Computed values

Compound	Symmetry	System	measured	Theory	Result
AlTi₃B	Pm-3m	uniaxial strain ε = -1.2% along [110]	-	PBE	density 3.897 g/cm³; mean distance to the nearest neighbour 2.300 Å; shortest distance from Ti to its first shell of neighbours 2.127 Å; longest distance from Ti to its first shell of neighbours 2.137 Å; mean transverse strain 0.266 %
Hg2SSe	P3m1	-	-	PBEsol+D3	formation energy -0.2 eV per atom
SnCdSe₂	P-4m2	-	-	PBEsol	volume 33 Å³ per atom
BiSbSe₃	-	2D sheet	-	HSE06@PBE	electron affinity 4.9 eV
In2Sn2O7	Fd-3m	at 6 GPa	-	PBEsol	volume 12 Å³ per atom
NiFe₅	C2/m	uniaxial strain ε = +2.4% along [010]	-	PET-OMat-S (machine-learned potential)	energy relative to the unstrained cell 1.535 meV/atom; uniaxial stress, positive in tension 1.718 GPa
ordered Nb₀.₅Ta₀.₅Mo	Fm-3m	ε_biax = -2% in the (001) plane	-	PBEsol	volume 16 Å³ per atom
CrCl₃	-	2D sheet	-	revTPSS	electron affinity 4.8 eV
AsMn2SbO6	R3m	+1.5% biaxial strain in the (0001) plane	-	PBEsol	density of states within about 0.2 eV of the Fermi level 0.154 states/eV per atom; spin polarisation near the Fermi level 100 %; largest spin moment on one atom 3.709 μB
Mg3HgO4	Cmmm	-0.75% biaxial strain in the (100) plane	-	HSE06@PBE	theoretical band gap 2.1 eV
Na2BiSbO4	P1	-	-	PBE	electron effective mass 0.47 electron masses
ZrTiO4	P4/mmm	-	ZrTiO4 (alloy, Pbcn): band gap 3.65 eV (diffuse reflectance at room temperature)	PBE+D3(BJ)-ATM	theoretical smallest direct gap 1.471 eV
tetragonal Nb₄N₃	-	-	-	PW91	density of states within about 0.2 eV of the Fermi level 0.397 states/eV per atom
Bi₇Sb	R3m	-	-	r²SCAN	volume 36 Å³ per atom
Pb₆SeS₂Te₃	P31m	-	-	HSEsol	theoretical smallest direct gap 1.373 eV
MgCd3Zn2S6	P3m1	-	-	PBE+D4	hole mass (harmonic mean over directions) 0.491 m_e